Computed values

| formula | space group | case | functional | remark | result | observed |
|---|---|---|---|---|---|---|
| Co3NiMn4 | Im-3m, cubic | - | HSE | - | net magnetic moment 2.53 μB/atom | - |
| Ca3CoC4 | C2/m, monoclinic | ε_biax = -1% in the (100) plane | GGA-PBEsol | doubtful: the cell may not be fully relaxed; without LO-TO splitting | highest zone-center phonon frequency 1629 cm-1 | - |
| Ba6SrCa2Zn3 | Cmm2, orthorhombic | ε_biax = +3% in the (001) plane | PET-MAD-S 1.6 (machine-learned potential) | - | energy relative to the unstrained cell 7.143 meV/atom; mean in-plane stress, positive in tension 0.819 GPa | - |
| CuAgSO4 | I-4, tetragonal | - | GGA-PBEsol | doubtful: the gap is so narrow that the bands may be inverted | mean electron effective mass 0.54 m_e | - |
| PbSnSSe | R3m, rhombohedral | +1.6% [1-100] uniaxial strain, lateral dimensions fixed | GGA-PBEsol | doubtful: the cells may differ in a second way, such as a distortion that only some of them made, so their differences needn't come from the stated change; without LO-TO splitting | highest zone-center phonon frequency 221 cm-1 | - |
| TiMo | Amm2, orthorhombic | - | WC | - | density of states within about 0.2 eV of the Fermi level 1.153 states/eV per atom | - |
| α-Sn | Fd-3m | - | GFN1-xTB (tight binding) | without LO-TO splitting | highest zone-center phonon frequency 213 cm-1 | Sn (alpha-Sn, diamond structure, Fd-3m): highest zone-centre phonon = 197 cm⁻¹ (film, Raman spectroscopy) |
| Sr2RuAgN | P4/mmm, tetragonal | - | GGA-PBEsol | without LO-TO splitting | highest zone-center phonon frequency 727 cm-1 | - |
| titanium monosilicide (TiSi) | Cmcm, orthorhombic | - | GGA-PBEsol | - | electron-phonon coupling constant λ 0.137; electrons' mean free path at 300 K 16.46 nm | - |
| Cu3AsO2Se2 | C2, monoclinic | - | HSE | doubtful: it includes the strain energy of another functional's geometry | formation energy -0.36 eV/atom | - |
| TiCu2Al2 | I4/mmm, tetragonal | - | MACE-MPA-0 (machine-learned potential) | - | volume 14.0 Å³/atom | - |
| Rb2TlKH4 | Cmmm | - | HSE | - | volume 24.2 Å³/atom | - |
| Y2CoGa3 | Cm, monoclinic | - | GGA-PBEsol | without LO-TO splitting | highest zone-center phonon frequency 229 cm-1 | - |
| SnTiTe4 | P2/m, monoclinic | under an applied pressure of 1.5 GPa | HSE06+D3(BJ) | - | lowest optical phonon at the zone centre (negative if imaginary) 50.37 cm⁻¹ | - |
| gadolinium pyrosilicate (Gd2Si2O7) | C2/m, monoclinic | ε_biax = -0.75% in the (100) plane | HSE | - | volume 13.4 Å³/atom | unstrained Gd2Si2O7 (P-1): volume = 12.29 Å³/atom (diffraction) |
| V5Os | Cmmm, orthorhombic | - | HSE | - | density of states within about 0.2 eV of the Fermi level 0.712 states/eV per atom | - |
| In5N4Sb | I-4, tetragonal | - | GGA-PBEsol | - | lowest optical phonon at the zone centre (negative if imaginary) 70.00 cm⁻¹ | - |
| niobium indium carbide (Nb2InC) | R3m, rhombohedral | - | PET-MAD-S 1.6 (machine-learned potential) | - | volume 15.8 Å³/atom | - |
| YSc3In2N6 | P3m1, trigonal | ε_biax = +3% in the (10-10) plane | r2SCAN-L | - | volume 12.9 Å³/atom | - |
| Nb3P2 | P4/mbm, tetragonal | - | HSE | - | volume 15.2 Å³/atom | - |
| PbP2O6 | C2/m, monoclinic | - | LDA+U | doubtful | mean electron effective mass 0.60 m_e | - |
| BaMo2O4 | I41/amd, tetragonal | using the CaMo2O4 cell parameters | r²SCAN | without LO-TO splitting | highest zone-center phonon frequency 702 cm-1 | - |
| CaAl2La | Fm-3m, cubic | - | r2SCAN+D4 | - | calculated band gap 0.00 eV | - |
| Pt5InGa | P4/mmm | - | PET-MAD-S 1.6 (machine-learned potential) | - | bulk modulus 177 GPa | - |
| ZrNbVN3 | P-3m1 | - | GGA-PBEsol | without LO-TO splitting | highest zone-center phonon frequency 681 cm-1 | - |
| silicon carbide (SiC) | Cmmm, orthorhombic | [010]–[100] shear strain: +4.5% | vdW-DF3-opt1 | - | energy relative to the unstrained cell 1.156 meV/atom; shear stress 0.602 GPa | - |
| NaLa2TaS6 | R3 | - | GGA-PBEsol | - | bulk modulus 36 GPa | - |
| MgAgTe2 | Amm2, orthorhombic | - | r²SCAN | - | electron-phonon coupling constant λ 0.465; electrons' mean free path at 300 K 5.532 nm | - |
| Hf2CoPtGe2 | P3m1, trigonal | - | r²SCAN | - | phonon-limited resistivity at 300 K 59.8 μΩ cm | - |
| ordered Sr0.25Ca0.75Ge | Cm, monoclinic | - | r²SCAN | without LO-TO splitting | highest zone-center phonon frequency 213 cm-1 | - |
| Zr2Al | I4/mcm, tetragonal | uniaxial [100] strain of +4.5% | EAM (force field) | - | volume 21.4 Å³/atom | - |
| Sr4PBiO | I4mm, tetragonal | - | HLE17 | doubtful | hole mass (harmonic mean over directions) 0.406 m_e | - |